compound & symmetry & system & functional & E_form [eV atom⁻¹] & experiment \\
\hline
orthorhombic lanthanum nitride LaN & Pnma & - & optB88-vdW & -1.5 & LaN (Fm-3m): formation enthalpy -72 kcal/mol (298 K) \\
tetragonal barium strontium hafnium oxide BaSrHf2O6 & I-42m & - & r²SCAN+rVV10 & -3.7 & - \\
BeFeF4 & I41/amd & - & r²SCAN+U & -3.0 & - \\
LaAgAs2 & P4/nmm & - & r²SCAN+rVV10 & -0.9 & - \\
NaCeSe2 & R-3m & - & r2SCAN & -2.0 & - \\
tetragonal potassium lanthanum iron oxide KLaFeO4 & P4/nmm & - & r²SCAN+U & -2.4 & - \\
TiFeH6 & R-3 & - & PBE & 0.1 & - \\
hexagonal lutetium bromide LuBr3 & P6_3/mmc & - & r²SCAN+D4 & -1.9 & - \\
monoclinic lithium gold iodide LiAuI4 & P2_1/c & - & rev-vdW-DF2 & -0.4 & - \\
IrSiAs & Pmn21 & - & r2SCAN & -0.5 & - \\
monoclinic lithium thallium oxide Li3TlO3 & P2_1/c & - & HSEsol & -1.5 & - \\
orthorhombic tantalum iron germanide TaFeGe & Ima2 & without spin polarization & r2SCAN & -0.1 & - \\
trigonal CuInAs2S6 & P31c & - & r²SCAN+rVV10 & -0.3 & - \\
NiBi3 & Pnma & - & r2SCAN & 0.0 & formation enthalpy -8.001 kJ/mol (298.15 K, solution calorimetry in liquid Bi) \\
H3IO2 & P1 & - & r²SCAN+D4 & -0.7 & - \\
hexagonal Lu-Hf compound LuHf5 & P-62m & - & r2SCAN & 0.0 & - \\
trigonal W3ReSiN3 & P-3m1 & - & r2SCAN & -0.5 & - \\
SrPb2(PF6)F5 & P1 & - & LDA & -3.0 & - \\
orthorhombic CuAuIBr & Cmme & - & r²SCAN+D3 & -0.1 & - \\
rhombohedral lithium scandium sulfide LiScS2 & R-3m & - & r2SCAN & -2.0 & - \\
triclinic barium aluminum sulfide Ba5Al16S29 & P1 & - & HSEsol & -1.5 & - \\
orthorhombic Sc-Pd-Pt compound Sc2PdPt2 & Ama2 & - & r2SCAN & -1.1 & - \\
tetragonal rubidium manganese sulfide Rb2MnS2 & P4_2/mcm & - & r2SCAN & -1.3 & - \\
tetragonal V-Mn-Fe-Al compound VMnFe3Al3 & P4/nmm & - & r2SCAN & -0.2 & - \\
orthorhombic uranium oxide UO3 & Pmmm & - & r2SCAN & -3.2 & UO3 (orthorhombic): formation enthalpy -1223.8 kJ/mol (298 K) \\
hexagonal Cs6AuO2I & P-6m2 & - & r2SCAN & -1.1 & - \\
TlTi2SbO6 & R3 & - & r²SCAN+rVV10 & -2.5 & - \\
NaCoGeO4 & C2/m & no spin & r2SCAN & -1.5 & - \\
rhombohedral Re3S2Cl5 & R3 & without spin polarization & PBE & -0.7 & - \\
V3Re & Pm-3n & - & PBE & -0.2 & - \\
tetragonal La2Mn2O3Se2 & I4/mmm & - & PBE & -2.1 & - \\
Na2MgH4 & Pbam & - & r2SCAN & -0.3 & - \\